When trigonal Al2Cu in P-3m1 ((0001) in-plane biaxial strain of -2%) is calculated with DFT (LDA) (remark: without LO-TO splitting), the top optical phonon is 352 cm⁻¹.

When BaPb3S2Se2 in R-3m is calculated with DFT (PBE) (remark: doubtful), the hole mass (harmonic mean over directions) is 0.350 m_e.

When wurtzite ZnSe is calculated with DFT (PBEsol), the density is 5.372 g/cm³, the mean distance to the nearest neighbour is 2.437 Å, the lattice constant a is 3.973 Å, the lattice constant c is 6.528 Å and the mean distance from the Se site to its 4 nearest neighbours is 2.438 Å. Experiment gives it a density of 5.26 g/cm³ (wurtzite, 300 K) and a = 4, c = 6.54 Å (wurtzite, 300 K).

When Heusler LiAg2In is calculated with DFT (r2SCAN), the bulk modulus is 70 GPa.

When tetragonal AgBiO2 in P4mm (external pressure of 1.5 GPa) is calculated with PBE+D3(BJ), the calculated band gap is 0.2 eV.

We ran DFT (PBE) on IrV2NbO8 in C2/m and found that its energy of formation is -2.1 eV per atom.

When orthorhombic WMo3S8 in Imm2 ((010) in-plane biaxial strain of -0.75%) is calculated with PBE+D3(BJ), the lattice constant a is 3.126 Å, the lattice constant b is 24.23 Å, the lattice constant c is 5.415 Å, the density is 5.897 g/cm³, the mean distance to the nearest neighbour is 2.395 Å and the shortest distance from W to its first shell of neighbours is 2.395 Å.

When orthorhombic SrCuO2 is calculated with DFT (PBE), the calculated band gap is 0.0 eV. When it is measured, the optical gap is 1.42 eV (roughly, for light polarised along the Cu–O chains, at 300 K, by optical absorption and photoreflectance, on a single crystal).